Calculated properties

GGA-PBEsol run on zincblende boron phosphide (F-43m, No. 216), at 10 gigapascals (remark: without LO-TO splitting) finished: highest phonon wavenumber at q = 0 (without LO–TO splitting) = 854 cm⁻¹ [experiment: BP (zinc blende, F-43m) at ambient pressure: highest zone-centre phonon = 794 cm⁻¹ (300 K, Raman scattering)]